LiPu2N3 [Immm] by HSE06 hybrid DFT → calculated Eg^dir 1.28 eV
magnesium cadmium oxide MgCd2O3 [Cmc2_1] by GW (G0W0 from r²SCAN) → calculated Eg^dir 2.67 eV
RbAg2SbS4 [P3_221], using the r2SCAN-rVV10 relaxed structure by G0W0 from r²SCAN → calculated Eg^dir 2.23 eV
B1 lutetium nitride, r2SCAN-optimized structure by G0W0 from r²SCAN → calculated Eg^dir 1.61 eV; vs observed: smallest direct gap = 1.6 eV (optical interband edge)
La3BiO6 [R-3] by GW (G0W0 from r²SCAN) → calculated Eg^dir 4.40 eV, calculated band-gap energy (incl. SOC) 4.00 eV, calculated min. direct gap (incl. SOC) 4.05 eV
enargite Cu3AsS4 by GW (G0W0 from HSE06) → calculated Eg^dir 1.15 eV, calculated band-gap energy (incl. SOC) 1.15 eV, calculated min. direct gap (incl. SOC) 1.15 eV; vs observed: smallest direct gap = 1.44 eV (optical and photocurrent spectra), band gap = 1.24 eV
copper cobalt platinum sulfide CuCoPtS4 [Imma] by GW (G0W0 from r²SCAN) → calculated Eg^dir 1.29 eV, calculated min. direct gap (incl. SOC) 1.30 eV
lanthanum titanium oxide La4Ti3O12 [R-3] by GW (G0W0 from r²SCAN) → calculated Eg^dir 4.68 eV, calculated band-gap energy (incl. SOC) 4.66 eV, calculated min. direct gap (incl. SOC) 4.66 eV; vs observed: band gap = 3.9 eV (powder, diffuse reflectance), band gap = 3.95 eV (powder, diffuse reflectance onset)
Cu2MgSiS4 [Pmn21], on the r2SCAN structure by G0W0 from r²SCAN → calculated Eg^dir 3.22 eV; vs observed: band gap = 3.2 eV (orthorhombic)
zinc molybdenum oxide ZnMo2O7 [P2_1] by GW (G0W0 from r²SCAN) → calculated Eg^dir 5.85 eV, quasiparticle renormalization factor Z at the VBM 0.74, quasi-particle pole strength at the conduction band bottom 0.78, calculated band-gap energy (incl. SOC) 5.80 eV, calculated min. direct gap (incl. SOC) 5.84 eV
wittichenite (BiCu3S3), r2SCAN-optimized structure by G0W0 from r²SCAN → calculated Eg^dir 1.73 eV; vs observed: BiCu3S3 (P212121): smallest direct gap = 1.18 eV (film, 80 K, optical absorption onset)
AgGaTeSe [I212121] by GW (G0W0 from r²SCAN) → calculated Eg^dir 1.52 eV, calculated band-gap energy (incl. SOC) 1.40 eV, calculated min. direct gap (incl. SOC) 1.40 eV
CuGePS [R3m] by GW (G0W0 from HSE06) → calculated Eg^dir 0.88 eV
BaSrCu2S2F2 [P4mm] by GW (G0W0 from r²SCAN) → calculated Eg^dir 3.18 eV, calculated band-gap energy (incl. SOC) 3.17 eV, calculated min. direct gap (incl. SOC) 3.17 eV
Li2FeCl4 [Cmmm] by HSE06 hybrid DFT → calculated Eg^dir 3.87 eV
rubidium cerium cadmium selenide RbCeCdSe3 [Cmcm] by HSE06 hybrid DFT → calculated Eg^dir 3.00 eV
PbCrO4 [P21/c], on the r2SCAN structure by G0W0 from r²SCAN, plus r²SCAN's shift by spin-orbit coupling → calculated Eg^dir 3.24 eV; vs observed: band gap = 2.3 eV (monazite, monoclinic P21/n, optical absorption)
potassium calcium cerium bromide KCa2CeBr8 [P2/m] by HSE06 hybrid DFT → calculated Eg^dir 4.83 eV
Ag4TeO5 [C2/c] by GW (G0W0 from HSE06) → calculated Eg^dir 1.67 eV
Cu2ZnSiTe2Se2 [C2] by GW (G0W0 from r²SCAN) → calculated Eg^dir 1.41 eV, calculated band-gap energy (incl. SOC) 1.31 eV, calculated min. direct gap (incl. SOC) 1.31 eV
sodium calcium bismuth oxide Na2Ca3BiO6 [C2/m] by HSE06 hybrid DFT → calculated Eg^dir 1.18 eV, calculated band-gap energy (incl. SOC) 1.10 eV
rubidium barium iron hydride RbBaFeH6 [F-43m] by r2SCAN meta-GGA → calculated Eg^dir 1.30 eV
potassium scandium neptunium selenide K3Sc2NpSe6 [C2/m] by HSE06 hybrid DFT → calculated Eg^dir 1.93 eV
Cs2Pb2SeS2 [C2/m] by HSE06 hybrid DFT → calculated Eg^dir 1.48 eV, calculated band-gap energy (incl. SOC) 1.22 eV, calculated min. direct gap (incl. SOC) 1.27 eV